DFT results

formula	space group	case	functional	remark	result
Sr3(BO3)2	R-3c	-	r²SCAN+U ΔSCF, scaled to measurement	-	energy of Ce³⁺'s lowest 4f-5d absorption 3.43 eV; energy of Ce³⁺'s 5d-4f emission 3.07 eV
Gd4O12Si3	R3, no. 146	site: Gd4	r²SCAN+U ΔSCF, scaled to measurement	-	energy of Ce³⁺'s lowest 4f-5d absorption 3.85 eV; energy of Ce³⁺'s 5d-4f emission 2.80 eV
LaLuSiO5	P21/c	-	r²SCAN+U ΔSCF, scaled to measurement	-	energy of Ce³⁺'s lowest 4f-5d absorption 3.66 eV; energy of Ce³⁺'s 5d-4f emission 3.06 eV
CsGdI4	Pbcm, no. 57	-	PBEsol ΔSCF, scaled to measurement	-	energy of Ce³⁺'s lowest 4f-5d absorption 3.27 eV; energy of Ce³⁺'s 5d-4f emission 3.06 eV
La3N11Si6	P4bm, no. 100	site: La1	r²SCAN+U ΔSCF, scaled to measurement	-	energy of Ce³⁺'s lowest 4f-5d absorption 2.75 eV; energy of Ce³⁺'s 5d-4f emission 2.41 eV
Gd2Si2O7 (gadolinium pyrosilicate)	P21/c, no. 14	site: Gd2	r²SCAN+U ΔSCF, scaled to measurement	-	energy of Ce³⁺'s lowest 4f-5d absorption 4.24 eV; energy of Ce³⁺'s 5d-4f emission 3.76 eV
BCaClN2Sr	Pnma, no. 62	-	r²SCAN+U ΔSCF, scaled to measurement	-	energy of Ce³⁺'s lowest 4f-5d absorption 2.77 eV; energy of Ce³⁺'s 5d-4f emission 2.22 eV
CaAl2S4 (calcium thioaluminate)	Fddd, no. 70	-	r²SCAN+U ΔSCF, scaled to measurement	-	energy of Ce³⁺'s lowest 4f-5d absorption 3.00 eV; energy of Ce³⁺'s 5d-4f emission 2.91 eV
La2Mg3O12Si3	I41/acd, no. 142	-	r²SCAN+U ΔSCF, scaled to measurement	in a strongly distorted host	energy of Ce³⁺'s lowest 4f-5d absorption 2.45 eV; energy of Ce³⁺'s 5d-4f emission 2.09 eV
F5H2O7Y7	P-1, no. 2	site: Y5	r²SCAN+U ΔSCF, scaled to measurement	-	energy of Ce³⁺'s lowest 4f-5d absorption 2.74 eV
Sr3SiO5 (tristrontium silicate)	P4/ncc, no. 130	site: Sr1	PBEsol ΔSCF, scaled to measurement	-	energy of Ce³⁺'s lowest 4f-5d absorption 2.97 eV; energy of Ce³⁺'s 5d-4f emission 2.68 eV
Br6Cs2NaY	I4/m, no. 87	-	r²SCAN+U ΔSCF, scaled to measurement	-	energy of Ce³⁺'s lowest 4f-5d absorption 3.47 eV; energy of Ce³⁺'s 5d-4f emission 3.37 eV